Compound; Symmetry; System; Theory; Remark; Result; experiment
Ti6Ni7Ga16; Fm-3m, No. 225; -; LDA; -; theoretical bandgap energy 0.00 eV; -
MnFe2Al; I4/mmm, No. 139; +2% (100) biaxial strain, out-of-plane dimension fixed; PET-OMat-S (machine-learned potential); -; "ΔE vs. the undeformed cell 12.21 meV atom⁻¹; mean in-plane stress σ_∥ (positive = tensile) 7.459 GPa"; -
Bi2S3; -; sheet, +1.2% biaxial strain in its plane; PBE; -; theoretical direct gap E_g,dir 1.436 eV; -
Pb3CGe2; P3m1, No. 156; -; LAK; -; V/N 29.8 Å^3/atom; -
ZrSn3S8; P-3m1, No. 164; -; rVV10; -; "hole effective mass (harmonic mean over directions) 0.691 m0; G_Hill 21.64 GPa; E_Hill 54.35 GPa; c11 119.8 GPa; c12 31.88 GPa"; -
NbW2MoSe8; Pmm2, No. 25; uniaxial [001] strain of -2.4%; GFN1-xTB (tight binding); -; "ΔE vs. the undeformed cell 4.936 meV atom⁻¹; σ (uniaxial, tension positive) -3.569 GPa"; -
AuMnSi; F-43m, No. 216; -; PBEsol; -; "electronic density of states near the Fermi level (within about 0.2 eV) 0.212 states/eV per atom; mean Fermi velocity ⟨v_F⟩ 9.407 10⁵ m/s; degree of spin polarisation around E_F 92.03 %; max. atomic spin moment m_s 3.805 Bohr magnetons"; -
Ga3Al2As4Sb; R3m, No. 160; +1.6% equibiaxial strain in (0001); GFN1-xTB (tight binding); -; "ΔE vs. the undeformed cell 4.352 meV atom⁻¹; mean in-plane stress σ_∥ (positive = tensile) 1.778 GPa"; -
Re2AgGa; P4/mmm, No. 123; -; BLYP; -; "electronic density of states near the Fermi level (within about 0.2 eV) 0.891 states/eV per atom; mean Fermi velocity ⟨v_F⟩ 4.372 10⁵ m/s"; -
Sr2Ti2Sb2OF2; I4/mmm, No. 139; +1% equibiaxial strain in (001); PBE; -; ε_⊥ (normal to the (001) plane) -1.085 %; -
KLiAu2S2; Amm2; +1.6% biaxial strain in the (001) plane, other dimensions held; GW (G₀W₀@PBE); -; theoretical bandgap energy 2.91 eV; -
Nb4Ni3P8; P-4m2, No. 115; -; PET-OMat-S (machine-learned potential); -; heat of formation -0.63 eV/atom; -
InGa2AlO6; Cm, No. 8; uniaxial [100] strain of -1%; PBE; -; "longest Al–X distance (X = first-shell neighbor) 2.095 Å; mean transverse normal strain 0.292 %"; -
MgMo4Al; C2/m, No. 12; +1.2% equibiaxial strain in (001); r²SCAN; -; "electronic density of states near the Fermi level (within about 0.2 eV) 0.694 states/eV per atom; ΔE vs. the undeformed cell 3.129 meV atom⁻¹; mean in-plane stress σ_∥ (positive = tensile) 2.838 GPa"; -
CdPbSSe; Pmm2, No. 25; -; r²SCAN; -; "volumetric mass density 5.576 g/cm3; mean nearest-neighbour distance 2.667 Å; length of lattice vector a 4.340 Å; b 4.560 Å; c 6.481 Å; mean distance between the lead site and the 4 closest atoms 2.894 Å"; -
Ti6GaAlC2; P4/mmm, No. 123; -; r²SCAN; -; heat of formation -0.72 eV/atom; -
LiNO3 (lithium nitrate); R3m, No. 160; -; PET-MAD-S 1.6+D3(BJ) (machine-learned potential); -; V/N 10.7 Å^3/atom; -
WZ gallium monoarsenide; -; -; PET-OMAD-S (machine-learned potential); without LO-TO splitting; highest Γ-point phonon frequency 254 cm⁻¹; GaAs (P63mc): highest zone-centre phonon = 267 cm⁻¹ (nanostructure, Raman scattering at room temperature)
Ti3GeO8; P2, No. 3; using the Sn3GeO8 cell parameters; PBEsol; -; "mean nearest-neighbour distance 1.920 Å; mean distance between the titanium site and the 6 closest atoms 2.044 Å"; -
Ba3HfZrSnO9; Amm2, No. 38; -; PBEsol; doubtful: it includes the strain energy of another functional's geometry; heat of formation -3.08 eV/atom; -
CuO (copper monoxide); P4/nmm, No. 129; -; rev-vdW-DF2; -; V/N 11.8 Å^3/atom; CuO (C2/c): volume = 9.85 Å³/atom (diffraction)
La3FeAl2O9; P4/mmm, No. 123; -2.4% equibiaxial strain in (001); PBEsol; -; "electronic density of states near the Fermi level (within about 0.4 eV) 0.156 states/eV per atom; degree of spin polarisation around E_F -46.15 %; max. atomic spin moment m_s 1.908 Bohr magnetons; ΔE vs. the undeformed cell 17.39 meV atom⁻¹; mean in-plane stress σ_∥ (positive = tensile) -11.19 GPa"; -
MgVAsO6; Cm, No. 8; -; PBE0; -; theoretical bandgap energy 4.62 eV; -
CoCuIn; P3m1, No. 156; -; LDA; -; heat of formation 0.11 eV/atom; -